Calculated properties

Crystal	Symmetry	System	experiment	Functional	Remark	Result
cubic Al2Pd	Fm-3m, cubic	-	-	PW91	-	electronic density of states near the Fermi level (within about 0.2 eV) 0.391 states/eV per atom; average band velocity magnitude at EF 10.50 10⁵ m/s
tetragonal ZnPb2Te3	I4/mmm, tetragonal	under 0.5 GPa	-	PBE	doubtful	electronic density of states near the Fermi level (within about 0.2 eV) 0.086 states/eV per atom
orthorhombic NiTaGe2Si2	F222, orthorhombic	-	-	r2SCAN	-	electronic density of states near the Fermi level (within about 0.2 eV) 0.576 states/eV per atom
trigonal AlAuTe2	P-3m1, trigonal	-	-	LDA	-	electronic density of states near the Fermi level (within about 0.2 eV) 0.351 states/eV per atom; average band velocity magnitude at EF 7.085 10⁵ m/s
cubic Cr4CN3	Pm-3m, cubic	under 7.5 GPa	-	LDA (VWN)	-	electronic density of states near the Fermi level (within about 0.2 eV) 0.868 states/eV per atom; spin polarization near EF 20.83 %; largest single-site spin moment (m_max) 1.600 Bohr magnetons
hexagonal CdSiTe2	P-6m2, hexagonal	-	-	rSCAN	doubtful	electronic density of states near the Fermi level (within about 0.2 eV) 0.188 states/eV per atom
rutile vanadium dioxide	-	-	-	PBE	-	electronic density of states near the Fermi level (within about 0.2 eV) 0.489 states/eV per atom; spin polarization near EF 91.19 %; largest single-site spin moment (m_max) 1.035 Bohr magnetons
rock-salt vanadium monocarbide	Fm-3m, cubic	-	shear modulus 163 GPa (polycrystal, 298 K), Young's modulus 430 GPa (polycrystal, ultrasonic)	rVV10	-	electronic density of states near the Fermi level (within about 0.2 eV) 0.598 states/eV per atom; average band velocity magnitude at EF 4.441 10⁵ m/s; G_VRH 201.9 GPa; Young's modulus (Voigt–Reuss–Hill average) 493.1 GPa; single-crystal elastic constant C11 609.2 GPa; single-crystal elastic constant C12 137.7 GPa
trigonal PbSiGe2	P3m1, trigonal	lattice parameters set to SnSiGe2 values	-	PBEsol	-	electronic density of states near the Fermi level (within about 0.2 eV) 0.125 states/eV per atom
rhombohedral YGdP2	R-3m, rhombohedral	-	-	r2SCAN	-	electronic density of states near the Fermi level (within about 0.2 eV) 0.073 states/eV per atom; spin polarization near EF 36.58 %; largest single-site spin moment (m_max) 7.006 Bohr magnetons
tetragonal SrSbP	P4/nmm, tetragonal	+1.6% (001) biaxial strain	-	LAK	doubtful: the k-mesh, or the interpolation on it, may be too coarse	electronic density of states near the Fermi level (within about 0.2 eV) 0.109 states/eV per atom
orthorhombic Ni3Ru3Fe2	Pmmm, orthorhombic	-	-	r2SCAN	-	electronic density of states near the Fermi level (within about 0.2 eV) 0.785 states/eV per atom; spin polarization near EF -3.08 %; largest single-site spin moment (m_max) 2.891 Bohr magnetons
monoclinic In4S3Te3	C2/m, monoclinic	under biaxial strain of +2% in the (100) plane, other dimensions fixed	-	rVV10	-	electronic density of states near the Fermi level (within about 0.2 eV) 0.206 states/eV per atom; E_strained − E_unstrained 7.151 meV per atom; direction-averaged in-plane stress σip (positive for tension) 1.876 GPa
bcc titanium	-	-	-	r2SCAN	-	electronic density of states near the Fermi level (within about 0.2 eV) 2.209 states/eV per atom; average band velocity magnitude at EF 2.963 10⁵ m/s; energy with respect to the hexagonal close-packed structure 136.3 meV per atom
cubic SnRh2Mn	Fm-3m, cubic	lattice parameters set to MnRh2Ge values	-	WC	-	electronic density of states near the Fermi level (within about 0.2 eV) 0.479 states/eV per atom; average band velocity magnitude at EF 4.270 10⁵ m/s; spin polarization near EF -0.98 %; largest single-site spin moment (m_max) 3.563 Bohr magnetons
rock-salt ZrC	Fm-3m	-	-	r2SCAN	-	electronic density of states near the Fermi level (within about 0.2 eV) 0.130 states/eV per atom
trigonal NbTaP2	P3m1, trigonal	-	-	WC	doubtful	electronic density of states near the Fermi level (within about 0.2 eV) 0.410 states/eV per atom
TiNi2Sn	Fm-3m	-	-	rev-vdW-DF2	-	electronic density of states near the Fermi level (within about 0.2 eV) 0.662 states/eV per atom; average band velocity magnitude at EF 3.080 10⁵ m/s
ZrMoN2	P-6m2	-	-	PBE	-	electronic density of states near the Fermi level (within about 0.2 eV) 0.405 states/eV per atom; average band velocity magnitude at EF 4.614 10⁵ m/s
hcp copper	P6_3/mmc, hexagonal	under biaxial strain of +1.6% in the (0001) plane, other dimensions fixed	-	PBEsol	-	electronic density of states near the Fermi level (within about 0.2 eV) 0.324 states/eV per atom; average band velocity magnitude at EF 9.948 10⁵ m/s; E_strained − E_unstrained 6.046 meV per atom; direction-averaged in-plane stress σip (positive for tension) 5.649 GPa
HfTaCSi	R3m	-	-	rev-vdW-DF2	-	electronic density of states near the Fermi level (within about 0.2 eV) 0.611 states/eV per atom; average band velocity magnitude at EF 4.219 10⁵ m/s
tetragonal HfNiBaO4	I4mm, tetragonal	-	-	LDA	doubtful	electronic density of states near the Fermi level (within about 0.2 eV) 0.261 states/eV per atom
rhombohedral PbSiBi2	R3m, rhombohedral	-	-	SCAN	-	electronic density of states near the Fermi level (within about 0.2 eV) 0.405 states/eV per atom
cubic InDyLi2	Fm-3m, cubic	-	-	PBE	doubtful	electronic density of states near the Fermi level (within about 0.2 eV) 4.210 states/eV per atom; average band velocity magnitude at EF 0.353 10⁵ m/s
B2 CuTi	Pm-3m	-	-	LDA	-	electronic density of states near the Fermi level (within about 0.2 eV) 1.456 states/eV per atom; average band velocity magnitude at EF 2.261 10⁵ m/s; spin polarization near EF 1.76 %; largest single-site spin moment (m_max) 0.363 Bohr magnetons
trigonal WHfN2	P-3m1, trigonal	-0.5% (10-10) biaxial strain	-	PBEsol	-	electronic density of states near the Fermi level (within about 0.2 eV) 0.211 states/eV per atom; average band velocity magnitude at EF 4.340 10⁵ m/s; E_strained − E_unstrained 1.160 meV per atom; direction-averaged in-plane stress σip (positive for tension) -3.372 GPa
anti-NiAs-type niobium mononitride	-	initial space group P63/mmc, form 2	-	r2SCAN	-	electronic density of states near the Fermi level (within about 0.2 eV) 0.181 states/eV per atom; average band velocity magnitude at EF 4.542 10⁵ m/s; ΔE relative to P63/mmc (form 1) -218.9 meV per atom
tetragonal Ni3Co3Fe2	P-4m2, tetragonal	-	-	LAK	-	electronic density of states near the Fermi level (within about 0.2 eV) 0.582 states/eV per atom; spin polarization near EF -56.42 %; largest single-site spin moment (m_max) 3.046 Bohr magnetons
trigonal NbZr2N3	P-3m1, trigonal	-	-	PBE	-	electronic density of states near the Fermi level (within about 0.2 eV) 0.370 states/eV per atom
cubic BiHfCaSrO6	F-43m, cubic	-	-	PBEsol	-	electronic density of states near the Fermi level (within about 0.2 eV) 0.217 states/eV per atom
monoclinic Ge3Si2C3	Pm, monoclinic	+2.4% (100) biaxial strain	-	PBEsol	-	electronic density of states near the Fermi level (within about 0.2 eV) 0.046 states/eV per atom; direction-averaged in-plane stress σip (positive for tension) 5.486 GPa
rhombohedral ReSSe	R3m, rhombohedral	-	-	PBE	-	electronic density of states near the Fermi level (within about 0.2 eV) 0.695 states/eV per atom; average band velocity magnitude at EF 3.511 10⁵ m/s